{"formula": "FeSi-type RuGe", "xc": "GGA-PBE", "a-axis length [angstrom]": 4.892, "ρ [g/cm3]": 9.855, "mean NN distance [angstrom]": 2.467, "measured": "a = 4.846 Å (FeSi type, x-ray diffraction)"}
{"formula": "BaSrPb2O6", "sg": "P4/mmm", "xc": "GGA-PBEsol", "a-axis length [angstrom]": 6.015, "c-axis lattice parameter [angstrom]": 4.251, "ρ [g/cm3]": 7.939, "mean NN distance [angstrom]": 2.299}
{"formula": "LaYAl2O6", "sg": "I-42m, #121", "xc": "GGA-PBEsol", "a-axis length [angstrom]": 5.267, "c-axis lattice parameter [angstrom]": 7.556, "ρ [g/cm3]": 5.986, "mean NN distance [angstrom]": 1.997, "d_min(Y–first shell) [angstrom]": 2.322, "longest center-to-vertex distance in the Y coordination polyhedron [angstrom]": 2.322}
{"formula": "Pt2GeSi", "sg": "Pmc21, #26", "case": "ε_biax = -2% in the (001) plane", "xc": "GGA-PBE", "a-axis length [angstrom]": 3.622, "b lattice parameter [angstrom]": 5.968, "c-axis lattice parameter [angstrom]": 5.879, "ρ [g/cm3]": 12.83, "mean NN distance [angstrom]": 2.453, "d_min(Pt–first shell) [angstrom]": 2.426}
{"formula": "Ga6AlP7", "sg": "R3m", "case": "+1% uniaxial strain along [11-20]", "xc": "GGA-PBE", "a-axis length [angstrom]": 3.894, "c-axis lattice parameter [angstrom]": 66.62, "ρ [g/cm3]": 3.746, "mean NN distance [angstrom]": 2.383, "d_min(Al–first shell) [angstrom]": 2.381, "longest center-to-vertex distance in the Al coordination polyhedron [angstrom]": 2.388}
{"formula": "BaAlSiH", "sg": "P3m1, #156", "case": "ε_biax = -1% in the (0001) plane", "xc": "GGA-PBE", "a-axis length [angstrom]": 4.285, "c-axis lattice parameter [angstrom]": 5.251, "ρ [g/cm3]": 3.845, "mean NN distance [angstrom]": 2.141, "d_min(Si–first shell) [angstrom]": 2.510, "longest center-to-vertex distance in the Si coordination polyhedron [angstrom]": 2.510, "measured": "unstrained BaAlSiH (P3m1): a = 4.309 Å (powder)"}
{"formula": "MgZnPI", "sg": "P3m1", "case": "+1.6% biaxial strain in the (0001) plane", "xc": "GGA-PBEsol", "a-axis length [angstrom]": 4.343, "c-axis lattice parameter [angstrom]": 6.968, "ρ [g/cm3]": 3.611, "mean NN distance [angstrom]": 2.458, "d_min(Zn–first shell) [angstrom]": 2.225, "longest center-to-vertex distance in the Zn coordination polyhedron [angstrom]": 2.225}
{"formula": "PbTiO2S", "sg": "Pmm2, #25", "xc": "GGA-PBEsol", "a-axis length [angstrom]": 3.737, "b lattice parameter [angstrom]": 4.866, "c-axis lattice parameter [angstrom]": 4.376, "ρ [g/cm3]": 6.658, "mean NN distance [angstrom]": 2.114}
{"formula": "Cd5S4Se", "sg": "Cm, #8", "case": "ε_biax = +1% in the (010) plane", "xc": "r²SCAN", "a-axis length [angstrom]": 14.06, "b lattice parameter [angstrom]": 4.154, "c-axis lattice parameter [angstrom]": 10.38, "ρ [g/cm3]": 4.845, "mean NN distance [angstrom]": 2.567, "d_min(Se–first shell) [angstrom]": 2.645}
{"formula": "V4FeSi", "sg": "P4/mcc", "xc": "GGA-PBE", "a-axis length [angstrom]": 5.734, "c-axis lattice parameter [angstrom]": 4.803}
{"formula": "W2MoReTe8", "sg": "Pm, #6", "case": "under uniaxial strain of -0.8% in the [100] direction", "xc": "PBE+D3(BJ)", "a-axis length [angstrom]": 6.245, "b lattice parameter [angstrom]": 3.454, "c-axis lattice parameter [angstrom]": 13.65, "ρ [g/cm3]": 9.455, "mean NN distance [angstrom]": 2.718, "d_min(W–first shell) [angstrom]": 2.711}
{"formula": "Ba2SnTiO6", "sg": "P4/mmm", "xc": "GGA-PBE", "a-axis length [angstrom]": 4.119, "c-axis lattice parameter [angstrom]": 8.197, "ρ [g/cm3]": 6.414, "mean NN distance [angstrom]": 2.192, "d_min(Ti–first shell) [angstrom]": 1.969, "longest center-to-vertex distance in the Ti coordination polyhedron [angstrom]": 2.060}
{"formula": "Ag2BiGaO4", "sg": "P-3m1, #164", "xc": "r²SCAN", "a-axis length [angstrom]": 3.247, "c-axis lattice parameter [angstrom]": 12.96, "ρ [g/cm3]": 7.838, "mean NN distance [angstrom]": 2.110}
{"formula": "Pb2TiMoO6", "sg": "Fm-3m, #225", "xc": "GGA-PBE", "a-axis length [angstrom]": 7.998, "ρ [g/cm3]": 8.494, "mean NN distance [angstrom]": 2.164}
{"formula": "GeSc2Te4", "sg": "I-4m2, #119", "xc": "GGA-PBEsol", "a-axis length [angstrom]": 5.821, "c-axis lattice parameter [angstrom]": 11.53, "ρ [g/cm3]": 5.719, "mean NN distance [angstrom]": 2.881}
{"formula": "Sr2FeGaF9", "sg": "P21", "xc": "PBE+U", "a-axis length [angstrom]": 5.758, "b lattice parameter [angstrom]": 7.575, "c-axis lattice parameter [angstrom]": 8.680, "β angle of the conventional unit cell [degrees]": 92.70}
{"formula": "PdMn2O4", "sg": "Pbam, #55", "xc": "PBE+U", "a-axis length [angstrom]": 5.348, "b lattice parameter [angstrom]": 9.543, "c-axis lattice parameter [angstrom]": 3.077}
{"formula": "In3PAsSb", "sg": "Imm2, #44", "case": "ε_biax = -0.75% in the (100) plane", "xc": "GGA-PBE", "a-axis length [angstrom]": 4.455, "b lattice parameter [angstrom]": 4.398, "c-axis lattice parameter [angstrom]": 18.61, "ρ [g/cm3]": 5.210, "mean NN distance [angstrom]": 2.673, "d_min(Sb–first shell) [angstrom]": 2.808}
{"formula": "PdAuBi8", "sg": "C222, #21", "case": "under uniaxial strain of -0.75% in the [010] direction", "xc": "GGA-PBEsol", "a-axis length [angstrom]": 6.657, "b lattice parameter [angstrom]": 12.58, "c-axis lattice parameter [angstrom]": 6.731, "ρ [g/cm3]": 11.64, "mean NN distance [angstrom]": 2.914, "d_min(Bi–first shell) [angstrom]": 2.882}
{"formula": "SnPtTe4", "sg": "P2/m, #10", "case": "under uniaxial strain of +1.2% in the [010] direction", "xc": "GGA-PBEsol", "a-axis length [angstrom]": 5.364, "b lattice parameter [angstrom]": 4.180, "c-axis lattice parameter [angstrom]": 7.236, "ρ [g/cm3]": 8.435, "mean NN distance [angstrom]": 2.763, "d_min(Te–first shell) [angstrom]": 2.718}
{"formula": "KYS2", "sg": "R-3m", "case": "-3% biaxial strain in the (0001) plane", "xc": "GGA-PBE", "a-axis length [angstrom]": 3.931, "c-axis lattice parameter [angstrom]": 22.49, "ρ [g/cm3]": 3.179, "mean NN distance [angstrom]": 2.847, "d_min(S–first shell) [angstrom]": 2.739, "longest center-to-vertex distance in the S coordination polyhedron [angstrom]": 2.739, "measured": "unstrained KYS2 (NaFeO2 type, R-3m): a = 4.022, c = 21.856 Å"}
{"formula": "GaBP2", "sg": "P3m1", "case": "+1% biaxial strain in the (0001) plane", "xc": "GGA-PBEsol", "a-axis length [angstrom]": 3.523, "c-axis lattice parameter [angstrom]": 5.896, "ρ [g/cm3]": 3.733, "mean NN distance [angstrom]": 2.083, "d_min(P–first shell) [angstrom]": 1.976, "longest center-to-vertex distance in the P coordination polyhedron [angstrom]": 2.337}
{"formula": "TaWN2", "sg": "P3m1", "case": "+2% biaxial strain in the (11-20) plane", "xc": "GGA-PBE", "a-axis length [angstrom]": 3.088, "c-axis lattice parameter [angstrom]": 6.325, "ρ [g/cm3]": 12.81, "mean NN distance [angstrom]": 2.002, "d_min(W–first shell) [angstrom]": 1.987, "longest center-to-vertex distance in the W coordination polyhedron [angstrom]": 2.135}
{"formula": "hcp Ru", "sg": "P63/mmc, #194", "xc": "GGA-PBEsol", "a-axis length [angstrom]": 2.689, "c-axis lattice parameter [angstrom]": 4.250, "ρ [g/cm3]": 12.61, "mean NN distance [angstrom]": 2.632, "measured": "a = 2.704, c = 4.282 Å (hcp, 298 K), density 12.41 g/cm³ (hexagonal, 293 K)"}
{"formula": "Ti6BSi2", "sg": "P-62m, #189", "case": "ε_biax = +3% in the (0001) plane", "xc": "GGA-PBE", "a-axis length [angstrom]": 6.992, "c-axis lattice parameter [angstrom]": 3.236, "ρ [g/cm3]": 4.294, "mean NN distance [angstrom]": 2.523, "d_min(B–first shell) [angstrom]": 2.325, "longest center-to-vertex distance in the B coordination polyhedron [angstrom]": 2.325, "measured": "unstrained Ti6BSi2 (P-62m): a = 6.803, c = 3.337 Å (polycrystal, 295 K, X-ray diffraction)"}
{"formula": "ZrMoS4", "sg": "P-6m2, #187", "case": "under uniaxial strain of +1.6% in the [0001] direction", "xc": "PBE+D3(BJ)", "a-axis length [angstrom]": 3.334, "c-axis lattice parameter [angstrom]": 12.21, "ρ [g/cm3]": 4.455, "mean NN distance [angstrom]": 2.485, "d_min(Zr–first shell) [angstrom]": 2.525, "longest center-to-vertex distance in the Zr coordination polyhedron [angstrom]": 2.525}
{"formula": "NbMoCo4", "sg": "F-43m, #216", "case": "under uniaxial strain of +1% in the [111] direction", "xc": "GGA-PBEsol", "a-axis length [angstrom]": 6.591, "ρ [g/cm3]": 9.851, "mean NN distance [angstrom]": 2.451, "d_min(Nb–first shell) [angstrom]": 2.719, "longest center-to-vertex distance in the Nb coordination polyhedron [angstrom]": 2.855, "average strain perpendicular to the loading direction [%]": -0.278}
{"formula": "cubic BaTiO3", "xc": "r²SCAN", "a-axis length [angstrom]": 3.998, "ρ [g/cm3]": 6.061, "mean NN distance [angstrom]": 2.164, "d_min(Ba–first shell) [angstrom]": 2.827, "longest center-to-vertex distance in the Ba coordination polyhedron [angstrom]": 2.827, "measured": "a = 3.996 Å (cubic perovskite), density 6 g/cm³ (cubic perovskite)"}
{"formula": "Mo2Se3Te", "sg": "P3m1, #156", "case": "under uniaxial strain of +0.75% in the [0001] direction", "xc": "PBE+D3(BJ)", "a-axis length [angstrom]": 3.330, "c-axis lattice parameter [angstrom]": 13.06, "ρ [g/cm3]": 7.365, "mean NN distance [angstrom]": 2.563, "d_min(Te–first shell) [angstrom]": 2.704, "longest center-to-vertex distance in the Te coordination polyhedron [angstrom]": 2.704}
{"formula": "cubic TiS2", "sg": "Fd-3m, #227", "case": "external pressure of 6 GPa", "xc": "GGA-PBE", "a-axis length [angstrom]": 9.494, "ρ [g/cm3]": 3.477, "mean NN distance [angstrom]": 2.400, "d_min(S–first shell) [angstrom]": 2.400, "longest center-to-vertex distance in the S coordination polyhedron [angstrom]": 2.400, "volume strain εV [%]": -9.619, "measured": "TiS2 (P-3m1) at ambient pressure: density 3.28 g/cm³"}
{"formula": "Ge5Si11", "sg": "Pm, #6", "xc": "r²SCAN", "a-axis length [angstrom]": 6.739, "b lattice parameter [angstrom]": 3.896, "c-axis lattice parameter [angstrom]": 12.91, "ρ [g/cm3]": 3.345, "mean NN distance [angstrom]": 2.370, "β angle of the conventional unit cell [degrees]": 100.1}
{"formula": "RuNi", "sg": "R-3m", "case": "+2% biaxial strain in the (0001) plane", "xc": "r²SCAN", "a-axis length [angstrom]": 2.653, "c-axis lattice parameter [angstrom]": 12.35, "ρ [g/cm3]": 10.57, "mean NN distance [angstrom]": 2.565, "d_min(Ru–first shell) [angstrom]": 2.565, "longest center-to-vertex distance in the Ru coordination polyhedron [angstrom]": 2.653}